1. TlScCs$_2$H$_6$ [Fm$\bar{3}$m]: r²SCAN volume 19.9 Å³ per atom
2. RbSiF$_5$ [Pnma]: PBE0 volume 15.7 Å³ per atom
3. VCr$_2$O$_5$ [Cmcm]: r2SCAN+U volume 10.9 Å³ per atom
4. SnLaCa [P6$_3$/mmc], treated as non-magnetic: r²SCAN volume 31.5 Å³ per atom
5. AlMgF$_5$ [Cm]: HSE volume 11.9 Å³ per atom
6. Pt$_3$Ti$_2$Hf$_3$C [Cmcm]: r²SCAN volume 16.6 Å³ per atom
7. MgNiP [P63/mmc]: r²SCAN volume 14.8 Å³ per atom
8. KY(SO$_4$)$_2$ (potassium yttrium sulfate) [P$\bar{3}$m1]: r²SCAN volume 16.1 Å³ per atom
9. MgV3O4 [C2/m]: r2SCAN+U volume 9.9 Å³ per atom
10. MnMg$_3$N [Pm$\bar{3}$m]: r²SCAN volume 15.9 Å³ per atom
11. NaLaZn2Sn2 [P63/mmc], no spin: r²SCAN volume 23.9 Å³ per atom
12. PtNiF$_6$ [P$\bar{3}$1c]: GGA-PBE volume 12.3 Å³ per atom [measured: PtNiF6 (R-3): volume = 12.00 Å³/atom (diffraction)]
13. VBeKO$_4$ [I$\bar{4}$]: r²SCAN volume 15.0 Å³ per atom
14. CaTlI$_3$ [R3c]: GGA-PBE volume 45.0 Å³ per atom
15. LaCoO3 [Pnma]: r²SCAN volume 11.4 Å³ per atom [measured: LaCoO3 (Pm-3m): volume = 11.15 Å³/atom (diffraction)]
16. TcBaPF [P4/nmm]: r²SCAN volume 20.1 Å³ per atom
17. PaRb$_2$F$_6$ [P$\bar{3}$1m]: r²SCAN volume 22.2 Å³ per atom
18. AuK$_2$BS$_4$ [I4/mcm], treated as non-magnetic: r²SCAN volume 22.3 Å³ per atom
19. Ti2Tc [I4/mmm]: r²SCAN volume 15.9 Å³ per atom
20. half-Heusler BiRhHf: GGA-PBE volume 22.1 Å³ per atom
21. Li4BrF3 [P-62c]: r²SCAN volume 14.6 Å³ per atom
22. Se (selenium) [R$\bar{3}$]: GGA-PBE volume 33.0 Å³ per atom [measured: volume = 27.51 Å³/atom (diffraction)]
23. HgFe$_2$O$_4$ (mercury ferrite) [Fd$\bar{3}$m]: r2SCAN+U volume 12.2 Å³ per atom
24. Cr$_3$Rb$_2$Te$_4$ [Ibam]: r2SCAN+rVV10 volume 32.5 Å³ per atom
25. TlI [I41/a]: r2SCAN+rVV10 volume 37.8 Å³ per atom [measured: TlI (Pm-3m): volume = 36.99 Å³/atom (diffraction)]
26. Th2Ru3Os3B2 [R-3m]: r²SCAN volume 15.4 Å³ per atom
27. Cd$_2$Rh [P4/mmm]: r²SCAN volume 20.7 Å³ per atom
28. Ni$_3$Mo$_2$Ta$_{10}$ [Cmmm]: r²SCAN volume 16.3 Å³ per atom
29. CaAu2Ga2 [I4/mmm]: r²SCAN volume 20.4 Å³ per atom
30. PtNiSc$_4$ [I422]: r²SCAN volume 19.8 Å³ per atom
31. SnTl$_6$I$_{10}$ [P$\bar{3}$1c]: r²SCAN volume 39.5 Å³ per atom
32. PbEu$_3$ [Pm$\bar{3}$m]: r²SCAN volume 33.0 Å³ per atom